First-principles data

With HSE06, we obtain for ordered Al<sub>0.5</sub>Ga<sub>0.5</sub>Te (P4/nmm) ((001)-plane biaxial strain: -1%) (remark: doubtful: the k-mesh, or the interpolation on it, may be too coarse) a D(E) averaged from about 0.2 eV below to about 0.2 eV above E<sub>F</sub> of 0.380 states/eV per atom.

Calculations on Al1 Ga1 In1 P3 (P3m1) with PBEsol yield a volume per atom of 22 Å3/atom.

With HSE06, we obtain for Al3 O14 Si2 Ta1 Zn3 (P321) a heat of formation of -2.6 eV per atom.

With HSE06@PBE, we obtain for RbTe (Pbam) a calculated E<sub>g</sub> (direct) of 1.731 eV.

With HSE06, we obtain for Sc2Ni9Ga (P4/mmm) (remark: doubtful) a heat of formation of -0.4 eV per atom.

With MACE-MPA-0 (machine-learned potential), we obtain for KLiAuAs (R3m) a minimum optical phonon frequency ω<sub>min</sub> at the Γ point (imaginary modes negative) of 46.89 cm^-1.

Calculations on Er1 V2 (P6/mmm) with MS-PBEl yield a volume per atom of 18 Å3/atom.

With r2SCAN, we obtain for vacancy-ordered double perovskite Rb<sub>2</sub>SeBr<sub>6</sub> (Fm-3m) (at 8 gigapascals) a directionally averaged hole effective mass (harmonic mean) of 1.011 mₑ.

Calculations on La2 O4 Rb1 Tl1 (P-6m2) (in the unit cell of CsRbLa<sub>2</sub>O<sub>4</sub>) with PBEsol yield a calculated E<sub>g</sub> (direct) of 2.045 eV.

With HSE06, we obtain for Cd1 Mn1 Ni2 (I4/mmm) a calculated band gap of 0.0 eV.

With MGGAC, we obtain for Cd2 Cu1 Sc1 Te4 (C2) a calculated band gap of 1.7 eV.

Calculations on Cl2 Hg1 Pb2 S2 (C2/m) ((001)-plane biaxial strain: +1%) with HSE06 yield a volume per atom of 32 Å3/atom.

Calculations on Ba2 O8 Sr1 Ta2 (R-3m) with GW (G0W0@r²SCAN) yield a calculated band gap of 6.1 eV.

With LDA, we obtain for As1 Fe2 I1 (R3m) (remark: doubtful: the run may have ended in a false, metastable or unconverged electronic or spin state) a D(E) averaged from about 0.2 eV below to about 0.2 eV above E<sub>F</sub> of 1.043 states/eV per atom, a ⟨v<sub>F</sub>⟩ of 1.997 10⁵ m/s, a spin polarization around the Fermi energy of 8.65 % and a largest local spin magnetic moment μ<sub>spin</sub> of 2.391 Bohr magnetons.

With SevenNet-0+D3(BJ) (machine-learned potential), we obtain for CdSiCl6 (R-3) (remark: without LO-TO splitting) a top zone-centre optical mode of 420 cm^-1.

With WC, we obtain for Ca1 F6 Lu1 Na1 (P3) (remark: doubtful) a directionally averaged hole effective mass (harmonic mean) of 6.648 mₑ.

With r²SCAN+D3(BJ), we obtain for Hf4TiSSe9 (P3m1) a heat of formation of -1.5 eV per atom.

Calculations on CuFeO2 (P63/mmc) (spins up-up-down-down) with MN15-L yield a net magnetic moment μ of 0.0 Bohr magnetons per atom. As measured, CuFeO2 (delafossite, rhombohedral, R-3m) has a saturation moment per atom of 1.25 μB (powder, in a saturating field, 8 K, pulsed-field magnetization).

With HSE06, we obtain for CmPt<sub>2</sub> (Fd-3m) (at 12 gigapascals) a D(E) averaged from about 0.2 eV below to about 0.2 eV above E<sub>F</sub> of 0.292 states/eV per atom, a spin polarization around the Fermi energy of 29.41 % and a largest local spin magnetic moment μ<sub>spin</sub> of 6.906 Bohr magnetons.

With r2SCAN, we obtain for ordered Cd<sub>0.75</sub>Hg<sub>0.25</sub>S<sub>0.25</sub>Se<sub>0.75</sub> (P3m1) a conduction-band effective mass of 0.07 mₑ.

With HSEsol, we obtain for Al1 Lu2 Nb1 O7 (Cm) a calculated E<sub>g</sub> (direct) of 5.764 eV.

Calculations on α-Mg2V2O7 (P21/c) (-3% uniaxial strain along [010]) with r²SCANh yield a volume per atom of 11 Å3/atom. When unstrained Mg2V2O7 (P21/c) is measured, the volume is 11.74 Å³/atom (diffraction).

With PET-OMAD-S (machine-learned potential), we obtain for Au1 In1 Pd1 (I4mm) a stiffness matrix element C11 of 128.3 GPa, a stiffness matrix element C12 of 132.3 GPa, a stiffness matrix element C13 of 132.7 GPa, a stiffness matrix element C33 of 180.6 GPa and a stiffness matrix element C44 of 32.78 GPa.

With WC, we obtain for SrAsP (Pna21) a calculated band gap of 1.1 eV.

With AM05, we obtain for Ni1 Pd4 Ru4 (I4/mmm) (+3% [001] uniaxial strain) a D(E) averaged from about 0.2 eV below to about 0.2 eV above E<sub>F</sub> of 1.530 states/eV per atom.

Calculations on Co6 Pd2 Sb1 Sn3 (Pmm2) with v2-sregTM yield a D(E) averaged from about 0.4 eV below to about 0.4 eV above E<sub>F</sub> of 0.913 states/eV per atom, a spin polarization around the Fermi energy of -40.93 % and a largest local spin magnetic moment μ<sub>spin</sub> of 1.163 Bohr magnetons.

With HSE06+D3, we obtain for Al2 S4 Te1 (C2/m) (+1.5% [010]/[100] shear strain) a conduction-band effective mass of 0.42 mₑ.

Calculations on ordered In<sub>0.6</sub>Sc<sub>0.4</sub>N (C2/m) (+1% [001] uniaxial strain) with PET-OMAD-S (machine-learned potential) yield a volume per atom of 12 Å3/atom.

Calculations on Al4 Fe5 Mn1 (P4/mmm) with MACE-MPA-0 (machine-learned potential) yield a Voigt–Reuss–Hill shear modulus of 88.58 GPa, an isotropic Young's modulus in the Voigt–Reuss–Hill (VRH) scheme of 220.3 GPa, a stiffness matrix element C11 of 215.1 GPa, a stiffness matrix element C12 of 104.8 GPa, a stiffness matrix element C13 of 116.5 GPa and a stiffness matrix element C33 of 183.4 GPa.

Calculations on Al1 Ga4 In1 N6 (P3) with r2SCAN yield a unit cell dimension a of 5.601 Å, a c-axis length of 5.235 Å, a D<sub>calc</sub> of 5.893 g/cm^3, a mean nearest-neighbour distance of 1.938 Å, a shortest center-to-vertex distance in the In coordination polyhedron of 2.141 Å and a longest In–X distance (X = first-shell neighbor) of 2.174 Å.

With PET-MAD-S 1.6 (machine-learned potential), we obtain for ordered Hf<sub>0.2</sub>Zr<sub>0.8</sub>N (I4/mmm) ((001) biaxial strain, ε<sub>∥</sub> = +2.4%, ε<sub>⊥</sub> = 0) a total energy per atom referenced to zero strain of 22.19 meV/atom and a direction-averaged in-plane stress σ<sub>ip</sub> (positive for tension) of 11.57 GPa.

With MACE-MPA-0 (machine-learned potential), we obtain for Hf3PtS4Te4 (R3m) a bulk modulus B of 32 GPa.